DFT results

WSe2 (space group P-6m2, #187) by PET-OMat-S+D3(BJ) (machine-learned potential) -> atomic volume 20.5 Å³/atom [measured: WSe2 (P63/mmc): volume 20.26 Å³/atom (diffraction)]
TiTaNbHfC4 (space group P-1, #2), -1.6% (100) biaxial strain by DFT (r2SCAN) -> atomic volume 11.0 Å³/atom
ReKCsBr6 (space group F-43m, #216) by LDA+U (remark: not the ground state) -> atomic volume 29.4 Å³/atom
Heusler Co2FeGe, -3% (110) biaxial strain by DFT (PBEsol) -> atomic volume 10.9 Å³/atom
Ni7Rh3 (space group C2/m, #12), -1% (100) biaxial strain by DFT (PBEsol) -> atomic volume 11.3 Å³/atom
V2MoTe6 (space group C2/m), -0.75% uniaxial strain along [100] by HSE06+D3(BJ) -> atomic volume 22.5 Å³/atom
Au5Cr (space group C2/m, #12) by DFT (PBEsol) -> atomic volume 16.8 Å³/atom
Sn6AuCu3 (space group R-3m, #166), -1% uniaxial deformation along [0001] by DFT (r2SCAN) -> atomic volume 21.4 Å³/atom
C6H4ClNO2 (space group P1), at 6 GPa by r2SCAN+D3(BJ) -> atomic volume 8.7 Å³/atom [measured: C6H4ClNO2 (P1) at ambient pressure: volume 11.08 Å³/atom (90 K, diffraction)]
Hf2C (space group P-3m1) by DFT (r2SCAN) -> atomic volume 16.5 Å³/atom
Ga2ZnSe4 (space group Fd-3m, #227), -3% uniaxial deformation along [110] by PET-OMat-S (machine-learned potential) -> atomic volume 22.5 Å³/atom
AlB2 (space group P6/mmm, #191) by MACE-MPA-0 (machine-learned potential) -> atomic volume 8.4 Å³/atom
AlNi2Cr (space group Pm-3m, #221) by DFT (r2SCAN) (remark: not the ground state) -> atomic volume 12.1 Å³/atom
Mo2SSe3 (space group Pmm2) by rVV10 -> atomic volume 20.6 Å³/atom
Rb2SiH6 (space group Fm-3m, #225), -1% (111) biaxial strain by r2SCAN0 -> atomic volume 14.5 Å³/atom
coesite (SiO2) (space group C2/c), +1% biaxial strain in the (100) plane by non-SCC DFTB (tight binding) -> atomic volume 11.1 Å³/atom [measured: unstrained SiO2 (C2/c): volume 11.39 Å³/atom (diffraction)]